Computed values

According to PBE+D3(BJ), CdI2-type SnSe2 (ε_biax = -1.5% in the (0001) plane, all other strains zero) (remark: without LO-TO splitting) has a highest optical phonon frequency at Γ of 247 cm^-1.
At the SevenNet-0 (machine-learned potential) level, Cs5RbCl6 (P-3m1) shows an E_form of -2.03 eV/atom.
At the MACE-MPA-0 (machine-learned potential) level, an ultrathin sheet of SnSSe (remark: without LO-TO splitting) shows a highest optical phonon frequency at Γ of 329 cm^-1.
According to DFT (PBE), δ′-LiAl3 ([001]–[110] shear strain: +2.25%) has a near-Fermi-level density of states (DOS, window half-width ≈ 0.2 eV) of 0.319 states/eV per atom, a mean Fermi speed of 11.85 10⁵ m/s, a strain-induced change in total energy of 0.908 meV atom⁻¹ and a stress in shear of 0.890 GPa.
According to DFT (PBE), rhombohedral KNbO3 (uniaxial [11-20] strain of -0.5%) has a minimum optical phonon frequency ω_min at the Γ point (imaginary modes negative) of 173.1 cm^-1, a mean electronic dielectric constant ε∞ of 5.130 and a zero-frequency electronic refractive index (directional average) of 2.265. In experiments on unstrained KNbO3 (Amm2), the electronic permittivity is 4.69 and the refractive index is 2.3.
At the DFT (PBE) level, InGaScAlO6 (Cm) (at p = 7.5 GPa) shows a longest O bond length in the first coordination shell of 2.185 Å and a volume change of -5.349 %.
At the DFT-LDA level, Ba2In2O5 (Pmm2) shows a calculated Eg (direct) of 1.385 eV. In experiments on Ba2In2O5 (Ima2), the optical gap is 2.94 eV (at an unstated temperature, by diffuse reflectance spectroscopy, on a polycrystal).
According to DFT (PBE), HfTi3O8 (C2/m) (uniaxial [001] strain of +1.6%) has an atomic volume of 11.2 Å^3/atom.
At the HSE06@PBE level, HfSiC2 (P63mc) shows a calculated Eg (direct) of 1.897 eV.
At the PBE+D3(BJ) level, BiSb3Te6 (R3m) (+1% [1-100] uniaxial strain, lateral dimensions fixed) shows a nearest-neighbor distance averaged over all atoms of 3.052 Å, a distance from bismuth to the closest atom in its first coordination shell of 3.063 Å and a longest Bi bond length in the first coordination shell of 3.243 Å.
According to PET-OMat-S (machine-learned potential), ScTaSbP (P-6m2) (+1.2% uniaxial strain along [1-100]) has an atomic volume of 20.0 Å^3/atom.
According to DFT (PBEsol), MoNbN2 (P-6m2) (+2.25% shear strain between [0001] and [11-20]) has a near-Fermi-level density of states (DOS, window half-width ≈ 0.2 eV) of 0.437 states/eV per atom, a mean Fermi speed of 4.036 10⁵ m/s, a strain-induced change in total energy of 1.659 meV atom⁻¹ and a stress in shear of 2.461 GPa.
At the r2SCAN meta-GGA level, In2Ga3AlAs6 (P1) (ε_biax = +2.4% in the (001) plane, all other strains zero) shows a nearest-neighbor distance averaged over all atoms of 2.516 Å, a distance from gallium to the closest atom in its first coordination shell of 2.474 Å and a longest Ga bond length in the first coordination shell of 2.530 Å.
At the DFT (PBE) level, BaPbSn2O6 (Amm2) (+1.6% biaxial strain in the (001) plane) shows an atomic volume of 14.8 Å^3/atom.
According to SevenNet-l3i5 (machine-learned potential), RuRh3Co2 (C2/m) (-1.2% biaxial strain in the (001) plane) has a strain-induced change in total energy of 5.758 meV atom⁻¹ and a mean biaxial stress (tension positive) of -6.065 GPa.
At the HSE06@PBE level, an ultrathin sheet of InGaSe2 shows a calculated band gap of 2.44 eV.
According to DFT (PBEsol), MgScAlO4 (R3m) (+0.8% uniaxial strain along [11-20]) has a mean strain normal to the load axis of -0.258 %.
At the DFT (PBEsol) level, CdZnIn4O8 (F-43m) shows a CBM effective mass of 0.15 m0.
According to DFT-LDA, cubic CaSnO3 has a calculated Eg (direct) of 3.056 eV.
At the SevenNet-0 (machine-learned potential) level, La2TiBiO6 (R3) shows an E_form of -2.78 eV/atom.
At the r2SCAN+D3(BJ) level, TaWMo2S8 (Imm2) (+1.2% biaxial strain in the (010) plane) shows a calculated band gap of 0.00 eV.
At the r2SCAN meta-GGA level, NaCrSe2 (R-3m) (remark: doubtful) shows a calculated band gap of 0.99 eV.
At the DFT-LDA level, Ag3Cu2NiSb2 (Amm2) (remark: doubtful: it includes the strain energy of another functional's geometry) shows an E_form of 0.11 eV/atom.
According to DFT (PBE), defect chalcopyrite CdGa2Se4 has a calculated band gap of 1.34 eV. Measurements on it find a band gap of 2.43 eV (defect chalcopyrite, 298 K).